DFT results

vacancy-ordered double perovskite cesium chlorostannate, neutral missing chlorine atom, 36-atom simulation cell | HSE06@PBE | computed widest gap near the Fermi level 2.287 eV | computed gap between filled and empty levels 0.944 eV | net spin moment of the cell 1 μB | largest spin moment on one atom 0.205 μB; vs lab value: undoped Cs2SnCl6 (cubic vacancy-ordered perovskite, Fm-3m): optical gap = 4.4 eV (powder, optical absorption)
hexagonal WO3 (P6/mmm) | PBE0 | computed widest gap near the Fermi level 2.458 eV | computed gap between filled and empty levels 2.458 eV; vs lab value: WO3 (P6/mmm): band gap = 2.81 eV (nanostructure, UV-vis diffuse reflectance)
HfTiO4 (I-4m2), neutral Hf vacancy, 30-atom cell | optB86b-vdW | computed widest gap near the Fermi level 2.204 eV | computed gap between filled and empty levels 0.181 eV; vs lab value: HfTiO4 (orthorhombic, Pbcn): optical gap = 3.42 eV (film, annealed, indirect allowed transition, XPS Hf:Ti 0.38:0.62, optical absorption)
diamond cubic elemental silicon (No. 227) | HSE03 | computed widest gap near the Fermi level 1.102 eV | computed gap between filled and empty levels 1.102 eV; vs lab value: band gap = 1.12 eV (diamond structure)
trigonal Mg4GeSiO8 (No. 156), neutral missing magnesium atom (site 2 of 2), 28-atom simulation cell | DFT-LDA | computed widest gap near the Fermi level 3.718 eV | computed gap between filled and empty levels 0.000 eV
rhombohedral CdZn2O3 (No. 146) | r2SCAN meta-GGA | computed widest gap near the Fermi level 0.630 eV | computed gap between filled and empty levels 0.630 eV
YSc4N5 (Immm), neutral N vacancy (site 1 of 3), 30-atom cell | DFT-LDA | computed widest gap near the Fermi level 0.456 eV | computed gap between filled and empty levels 0.000 eV
rhombohedral InGa2AlAs4 (No. 160), zinc atom occupying a gallium lattice site (site 1 of 4), site fraction 1/12 | r2SCAN meta-GGA (remark: doubtful) | computed widest gap near the Fermi level 0.524 eV
rhombohedral AgCu3O2 (No. 166), neutral missing silver atom, 24-atom simulation cell | r2SCAN meta-GGA | computed widest gap near the Fermi level 1.054 eV | computed gap between filled and empty levels 0.000 eV
BC2N (P2221), under -0.8% of biaxial strain in the (010) plane | GGA-PBEsol | computed widest gap near the Fermi level 2.018 eV | computed gap between filled and empty levels 2.018 eV; vs lab value: unstrained BC2N (phase not stated): band gap = 2.0 eV
trigonal ordered AlP0.5As0.5 (No. 156), neutral arsenic antisite on the aluminum site (next to 1 As and 3 P), 32-atom simulation cell | r²SCAN0 | computed widest gap near the Fermi level 1.511 eV | computed gap between filled and empty levels 1.511 eV
GeS, sheet | r²SCAN+rVV10 | computed widest gap near the Fermi level 2.007 eV | computed gap between filled and empty levels 2.007 eV
tetragonal Cd2HgZnTe4 (No. 82) | PBE+D3(BJ) | computed widest gap near the Fermi level 0.366 eV | computed gap between filled and empty levels 0.366 eV
trigonal WMo3S2Se6 (No. 156), neutral selenium self-interstitial, 36-atom simulation cell | HSE06@PBE | computed widest gap near the Fermi level 0.595 eV | computed gap between filled and empty levels 0.595 eV
CdInAlO4 (R3m), Pb substituting for In, under +1.5% of biaxial strain in the (0001) plane (on the ordered crystal's own axes), 1 in 4 | PBE+D3 | computed widest gap near the Fermi level 0.566 eV | computed gap between filled and empty levels 0.000 eV
trigonal ordered Mg0.5Zn0.5O (No. 156), neutral magnesium self-interstitial, 36-atom supercell at +2% (0001) epitaxial strain | GGA-PBE | computed widest gap near the Fermi level 1.278 eV | computed gap between filled and empty levels 0.762 eV; vs lab value: Mg0.5Zn0.5O (alloy): band gap = 4.5 eV (film, metastable solid solution)
tetragonal Be3ZnO4 (No. 121), biaxially strained by +0.5% in the (001) plane | HSEsol | computed widest gap near the Fermi level 6.232 eV | computed gap between filled and empty levels 6.232 eV
trigonal TiPI (No. 156), sulfur atom occupying a phosphorus lattice site, site fraction 1/9 | r2SCAN meta-GGA | computed widest gap near the Fermi level 0.802 eV | computed gap between filled and empty levels 0.000 eV
Ge3Si5 (P3m1) | GFN1-xTB (tight binding) | computed widest gap near the Fermi level 0.223 eV | computed gap between filled and empty levels 0.223 eV
triclinic SnGeSi4 (No. 2), neutral missing tin atom, 36-atom simulation cell | r2SCAN meta-GGA | computed widest gap near the Fermi level 0.256 eV | computed gap between filled and empty levels 0.000 eV
rhombohedral PbSnSeTe (No. 160), bromine atom occupying a tellurium lattice site, site fraction 1/7 | RPBE (remark: doubtful: the cells may differ in a second way, such as a distortion that only some of them made, so their differences needn't come from the stated change) | computed widest gap near the Fermi level 0.200 eV | computed gap between filled and empty levels 0.000 eV
triclinic Ca2Mg4AsN3 (No. 1) | r2SCAN meta-GGA | computed widest gap near the Fermi level 0.673 eV | computed gap between filled and empty levels 0.673 eV
rhombohedral InGaPAs (No. 160), cadmium atom occupying a gallium lattice site, 25% Cd-doped | r2SCAN meta-GGA | computed widest gap near the Fermi level 0.336 eV | computed gap between filled and empty levels 0.000 eV
galena (lead monosulfide) (No. 225) | BLYP | computed widest gap near the Fermi level 0.427 eV | computed gap between filled and empty levels 0.427 eV; vs lab value: band gap = 0.42 eV (NaCl type)